DFT results

[DFT (PBEsol)] ordered Sc₀.₅In₀.₅N (R3̄m, No. 166): formation enthalpy = -0.97 eV/atom
[revPBE] α-cristobalite GeO₂: harmonic mean of the directional hole effective masses = 2.748 m_e
[DFT (PBEsol)] wurtzite ZnTe(101̄0) surface, 3.7 Å thick: electron affinity = 3.17 eV [observed: ZnTe (cubic, F-43m): electron affinity = 3.5 eV]
[MS2] SrH2 (Fm-3m), (110) surface, 8.3 Å film: electron affinity = 1.55 eV
[PBE+D3(BJ)] Td-WTe₂, neutral Vac_W (site 1 of 2), supercell size: 24 atoms: DOS within ~0.4 eV of E_F = 0.447 states/eV per atom
[PBE+D3(BJ)] α-LiIO₃, N_O, x_N = 16.7%: total spin moment m_s of the cell = 1 μB, maximum spin magnetic moment on a single atom = 0.852 μB
[DFT (PBE)] Al5In3P6As2 (C2): incompressibility = 70 GPa
[DFT (PBE)] IrNi₇Ge₂Si₆ (Pm, No. 6), neutral Si_Ge (next to 1 Ir, 5 Ni and 2 Si), supercell size: 32 atoms: DOS within ~0.4 eV of E_F = 0.298 states/eV per atom
[PBE+D3(BJ)] ordered WSe₀.₅Te₁.₅ (Pm, No. 6), As_Te (site 1 of 6), substitution level 1/12: a = 6.255 angstrom, unit-cell edge length b = 3.403 angstrom, lattice constant c = 13.29 angstrom, average distance from the impurity site to the 3 nearest atoms = 2.611 angstrom, per-atom volume change ΔV/V_0 = -1.310 %
[DFT (PBEsol)] CuAl₂S₄, neutral Vac_Al (4-fold site) in a sheet, supercell size: 28 atoms (remark: doubtful): vacuum work function = 6.31 eV
[SevenNet-0 (machine-learned potential)] LaLuRh₆B₄ (P6/mmm, No. 191): incompressibility = 199 GPa
[r2SCAN meta-GGA] Na2CdPb (F-43m), neutral Cd vacancy, 32-atom cell: DOS within ~0.4 eV of E_F = 0.208 states/eV per atom
[HSE06@PBE] GaNbO₄(0 1 0) surface (Cmmm, No. 65), 6.7 Å thick: VBM depth below vacuum = 8.48 eV
[DFT-LDA] wurtzite InSb (P63mc), (11-20) surface, 11.4 Å film: VBM depth below vacuum = 4.88 eV [observed: InSb (F-43m): ionisation energy = 4.8 eV (photoemission threshold)]
[HSE06@PBE] alpha-cristobalite SiO₂(0 0 1) surface (P4₁2₁2, No. 92), 8.8 Å thick: theoretical band gap E_g = 5.54 eV [observed: bulk SiO2 (amorphous, fused silica): band gap = 8.9 eV]
[DFT (PBEsol)] hexagonal Li₃P: mean atomic volume = 14.6 Å^3/atom [observed: volume = 14.63 Å³/atom (167 K, diffraction)]
[PET-OMat-S (machine-learned potential)] TaNb3N4O4 (P1): mean atomic volume = 11.1 Å^3/atom
[DFT (PBE)] K2Au2GeSe4 (Fddd), (001) surface, 11.8 Å film: theoretical E_g^dir = 1.626 eV
[r2SCAN meta-GGA] PbZnS₂(112̄0) surface (R3m, No. 160), 7.8 Å thick: mean distance to the closest neighbouring atom = 2.400 angstrom, film thickness (nucleus to nucleus) = 6.248 angstrom, min. internuclear distance = 2.255 angstrom
[WC] ZrGa₃ (I4/mmm, No. 139): DOS within ~0.2 eV of E_F = 0.292 states/eV per atom, average v_F = 7.179 10⁵ m/s
[PBE0@PBE] TlAlBr₄ (C2/m, No. 12), isolated sheet, 1 ML: VBM depth below vacuum = 7.32 eV
[DFT-LDA] ordered Ge₀.₅Si₀.₅C (P4̄m2, No. 115), In_Ge, substitution level 1/8 (remark: doubtful: it includes the strain energy of another functional's geometry): substitutional energy = 2.68 eV
[DFT (PBEsol)] MoC (P63/mmc), (10-10) surface, 5.0 Å film: γ_surf = 2.64 J m⁻²
[PBE+D3(BJ)] HfTiSe₂Te₂ (P2/m, No. 10), isolated sheet, 1 ML: mean distance to the closest neighbouring atom = 2.663 angstrom, thickness excluding van der Waals radii = 3.747 angstrom, a = 3.668 angstrom, unit-cell edge length b = 6.416 angstrom
[rSCAN] IrPtCo₂Ni₄Si₈ (Cm, No. 8): DOS within ~0.4 eV of E_F = 0.283 states/eV per atom
[DFT (PBEsol)] PdNiGeSi(0 1 0) surface (P2₁/m, No. 11), 6.9 Å thick: vacuum work function = 4.62 eV
[DFT-LDA] Ru₂Al₃(0 0 1) surface (I4/mmm, No. 139), 7.2 Å thick: theoretical band gap E_g = 0.00 eV
[MACE-MPA-0+D3(BJ) (machine-learned potential)] BiSb₃SeTe₅ (Cm, No. 8): VRH shear modulus G = 16.08 GPa, VRH Young's modulus = 41.52 GPa, ν (Hill average) = 0.291, longitudinal wave velocity of the polycrystalline aggregate = 2.830 km s⁻¹, speed of sound (shear waves, polycrystal) = 1.535 km s⁻¹, elastic Debye temperature θ_D = 161.6 K
[r²SCAN+rVV10] HfO2 (Pca21), (100) surface, 10.5 Å film: electron affinity = 2.89 eV [observed: HfO2 (phase not stated): electron affinity = 2.5 eV]
[DFT-LDA] PdAuIn₄Sb₄(0 1 0) surface (C222, No. 21), 11.8 Å thick (remark: doubtful: it includes the strain energy of another functional's geometry): γ_surf = 0.52 J m⁻²
[DFT (PBEsol)] TiMoGeSi₃ (C2, No. 5): a = 4.709 angstrom, unit-cell edge length b = 8.289 angstrom, lattice constant c = 4.882 angstrom, density ρ = 5.974 g/cm3, mean distance to the closest neighbouring atom = 2.522 angstrom, angle β between the conventional lattice vectors a and c = 118.7 °
[r²SCAN+rVV10] WAsBr (P63mc) (remark: doubtful: it includes the strain energy of another functional's geometry): formation enthalpy = -0.11 eV/atom